- tetragonal TiZrSr2O6 (I4/m), -1.5% isotropic strain within the (110) plane: DFT (PBE) (remark: doubtful) conduction-band effective mass 0.80 mₑ
- rhombohedral Hg2SSe (R-3m): DFT (PBE) cell volume per atom 23.0 Å^3/atom
- trigonal Re2STe3 (P3m1): rev-vdW-DF2 N(E) within ~0.2 eV of E_F 1.016 states/eV per atom
- trigonal MoWS4 (P-3m1): rVV10 cell volume per atom 18.6 Å^3/atom
- monoclinic Sn2Mn3Re3 (Pm): DFT (LDA) formation energy per atom 0.27 eV atom⁻¹
- Ca3P4 (Fdd2): PET-OMAD-S+D3(BJ) (machine-learned potential) B_0 60 GPa
- hexagonal Co7Ge4 (P-6m2), +0.5% isotropic strain within the (0001) plane: DFT (LDA) cell volume per atom 11.6 Å^3/atom
- tetragonal TaYO4 (P-4m2): DFT (LDA) formation energy per atom -3.51 eV atom⁻¹ [lab value: TaYO4 (M' monoclinic, P2/c): formation enthalpy -3.571 eV/atom (powder, 298 K, oxide melt solution calorimetry with literature oxide enthalpies)]
- trigonal TaWZrC3 (P3m1): MS2 (remark: doubtful: it includes the strain energy of another functional's geometry) formation energy per atom -0.45 eV atom⁻¹
- PtNi3Ge2Si2 (Pm), +2% uniaxial strain along [001]: DFT (PBEsol) cell volume per atom 13.4 Å^3/atom
- orthorhombic W5Ti2 (Fmmm), uniaxial strain ε = -0.75% along [001]: DFT (PBEsol) N(E) within ~0.2 eV of E_F 0.881 states/eV per atom, total energy per atom referenced to zero strain 0.792 meV atom⁻¹, uniaxial stress (tension positive) -2.017 GPa
- orthorhombic GaInMgO4 (Imma): MACE-MPA-0 (machine-learned potential) cell volume per atom 12.0 Å^3/atom
- tetragonal SnSiO4 (I41md): HSE06@PBE calculated minimum direct band gap 4.386 eV
- tetragonal TaHf2ScO8 (I-4): DFT (r2SCAN) conduction-band effective mass 1.77 mₑ
- hexagonal MoSSe (P-6m2), uniaxial strain ε = -0.8% along [1-100]: PBE+D3(BJ) total energy per atom referenced to zero strain 0.800 meV atom⁻¹, uniaxial stress (tension positive) -1.609 GPa
- orthorhombic Zn2MgTe3 (Imm2): LAK (remark: doubtful: it includes the strain energy of another functional's geometry) formation energy per atom -0.70 eV atom⁻¹